DFT results

Calculations on Al2AsSb (Pmn21) with PBEsol (remark: doubtful) yield a static dielectric constant of 12.9.

Calculations on wurtzite CdSe (P63mc, no. 186) with PBE+D3(BJ) (remark: doubtful) yield a static dielectric constant of 11.3. In the lab, CdSe (P63mc) shows a static permittivity of 10.2 (300 K).

With PBEsol, we obtain for β-Si3N4 (-1% axial strain in the [0001] direction) a static dielectric constant of 8.2. Experimentally, unstrained Si3N4 (β, P63/m) has a static permittivity of 7.9 (ceramic, 298 K).

Calculations on zinc-blende AlP (at 3 gigapascals) with RPBE+D3 yield a static dielectric constant of 10.0. When AlP (zincblende, F-43m) at ambient pressure is measured, the static permittivity is 9.8.

Calculations on h-ScN (P63/mmc, no. 194) with PBE (remark: doubtful) yield a static dielectric constant of 33.4. When ScN (Fm-3m) is measured, the static permittivity is 29.5 (film, spectroscopic ellipsometry).

With r²SCAN+D3(BJ)-ATM, we obtain for rock-salt CaSe a static dielectric constant of 10.7. When it is measured, the static permittivity is 7.8.

With PBE, we obtain for RbKCl2 (P4/mmm, no. 123) a static dielectric constant of 6.2.

With PBE, we obtain for BAlN2 (P-4m2, no. 115) a static dielectric constant of 10.6.